Simulation summary

At the r2SCAN+D3(BJ) level, neutral V_Hf in La2HfO5 [Cmcm, #63] (48-atom cell, chemical potentials of the pure elements) shows a formation enthalpy of 17.9 eV.
At the HSE06+D3(BJ) level, ordered Al2Se0.5S2.5 [Cm, #8] shows a calculated E_gap of 3.2 eV.
At the LDA+U level, an isolated sheet of cobaltous bromide (CoBr2) [P-3m1, #164] (N = 2 layers) shows a conduction band minimum below the vacuum level of 4.8 eV.
At the r²SCAN level, BaVNiAs2 [I-4m2, #119] shows a magnetic moment of 0.2 μ_B/atom.
According to GGA-PBEsol, the (110) surface plane of Ca5AuZn4 [P4/mmm, #123] (7.6 Å thick layer) has a density of states within about 0.2 eV of the Fermi energy of 0.819 states/eV per atom.
At the HSE level, SrAu3Si2 [C2/m, #12] shows a calculated E_gap of 0.0 eV.
At the GGA-PBEsol level, ZrPtAl [P-62m] shows a volume per atom of 17 Å3/atom.
According to GGA-PBEsol, the (110) surface plane of Sr4AuGa [P4/mmm, #123] (5.4 Å thick layer) has a work function of 2.6 eV.
At the GGA-PBEsol level, Hf4AuZnC2 [P-6m2, #187] shows a density of states within about 0.4 eV of the Fermi energy of 0.607 states/eV per atom.
According to r²SCAN, Ag2HgSiOTe2Se [Cm, #8] has a ΔH_f of -0.4 eV/atom.
According to r2SCAN+SOC, neutral V_Zn in SrAu2ZnSn [I-4m2, #119] (25-atom cell, chemical potentials of the pure elements) (remark: doubtful: it includes the strain energy of another functional's geometry) has a formation enthalpy of 0.6 eV.
At the r²SCAN level, an isolated sheet of WMo2Se4Te2 [Cm, #8] (1L) (remark: doubtful) shows an ionization potential of 5.6 eV.
According to r²SCAN, La_Sr in BaSrMnO4 [I4mm, #107] (substitution level 1/4) (remark: doubtful) has a substitutional energy of -2.1 eV.
At the HSE level, the (010) surface of PbHfO3 [P21/m] (8.6 Å film) shows a calculated E_gap of 4.0 eV. As measured, bulk PbHfO3 (perovskite, Pbam) has a band gap of 3.4 eV (optical measurement).
According to HISS, Nb5PdSe8 [Pm, #6] (distant pair) has a density of states within about 0.4 eV of the Fermi energy of 0.248 states/eV per atom.
At the LDA+U level, copper(II) metasilicate (CuSiO3) [Pmma, #51] (remark: not the ground state) shows a max. atomic spin moment m_s of 0.734 μB.
At the r²SCAN level, the (001) surface plane of RuIr [Pmma, #51] (9.4 Å thick layer) shows a density of states within about 0.2 eV of the Fermi energy of 1.464 states/eV per atom.
At the optB88-vdW level, Pb substituting for Ga in ZrNi4Ga [F-43m] (1 in 4) shows a density of states within about 0.4 eV of the Fermi energy of 0.852 states/eV per atom.
At the GGA-PBEsol level, Pt3Si [C2/m] shows a density of states within about 0.4 eV of the Fermi energy of 0.335 states/eV per atom.
At the r²SCAN level, the (110) surface plane of HfAuIn [I4/mmm, #139] (7.2 Å thick layer) shows a work function of 4.3 eV.
At the r²SCAN level, Zr_Gd in GdIr2 [Fd-3m, #227] (substitution level 1/8) shows a substitutional energy of 0.4 eV.
At the optB88-vdW level, the (11-20) surface plane of La2Pt2SbP [P3m1, #156] (6.6 Å thick layer) shows a conduction band minimum below the vacuum level of 3.9 eV.
At the HSE level, a (110) thin film of NbPd2 (≈9 Å thick, Nb → Ta substitution at the outermost Nb sites) shows a work function of 4.8 eV.
At the HSE level, neutral Rh_Pt in Sc2Rh4Pt2B [I4/mmm, #139] (36-atom cell, chemical potentials of the pure elements) (remark: doubtful: it includes the strain energy of another functional's geometry) shows a formation enthalpy of 0.5 eV.